Simulation summary

compound; space group; case; experimental value; method; result
Fe3Ge; Pm-3m; +0.8% biaxial strain in the (001) plane; unstrained Fe3Ge (Pm-3m): ordered moment = 2.2 μB (for Fe, by magnetisation measurements); DFT-PBEsol; "density of states within about 0.2 eV of the Fermi level 0.767 states/eV per atom; mean Fermi velocity 2.396 10⁵ m/s; spin polarisation near the Fermi level -64.16 %; largest spin moment on one atom 2.197 μB; energy relative to the unstrained cell 0.663 meV/atom; mean in-plane stress, positive in tension 1.158 GPa"
FeCd2; Cmcm, no. 63; -; -; DFT-r2SCAN; "density of states within about 0.2 eV of the Fermi level 0.429 states/eV per atom; spin polarisation near the Fermi level -33.06 %; largest spin moment on one atom 2.974 μB"
Sc4ZrO4; I4/m, no. 87; lattice parameters set to Sc4ZrN4 values; -; DFT-r2SCAN; density of states within about 0.2 eV of the Fermi level 0.508 states/eV per atom
Nb3Ru4Cu; I4/mmm, no. 139; under biaxial strain of -3.6% in the (001) plane, other dimensions fixed; -; DFT-PBEsol; "density of states within about 0.2 eV of the Fermi level 0.333 states/eV per atom; energy relative to the unstrained cell 73.62 meV/atom; mean in-plane stress, positive in tension -24.03 GPa"
TiNbWRu; Pmmm, no. 47; -; -; DFT-r2SCAN; "density of states within about 0.2 eV of the Fermi level 0.555 states/eV per atom; mean Fermi velocity 4.892 10⁵ m/s; Drude plasma energy (mean over directions) 5.809 eV; resistivity times mean free path, ρλ (mean over directions) 9.492 10⁻¹⁶ Ω m²"
CuHf2Sb3; P-4m2, no. 115; -; -; DFT-PBEsol; density of states within about 0.2 eV of the Fermi level 0.565 states/eV per atom
LaPt5Al2; I4/mmm, no. 139; -; -; SG4; density of states within about 0.2 eV of the Fermi level 0.272 states/eV per atom
LaAuGa6; P4/mmm, no. 123; pressure: 5 GPa; -; DFT-r2SCAN; density of states within about 0.2 eV of the Fermi level 0.240 states/eV per atom